Calculated properties

## B1 calcium oxide, (111) biaxial strain, ε = -1%
DFT (PBEsol) results
remark: without LO-TO splitting
highest zone-center phonon: 288 cm⁻¹
expt.: unstrained CaO (Fm-3m): highest zone-centre phonon = 311 cm⁻¹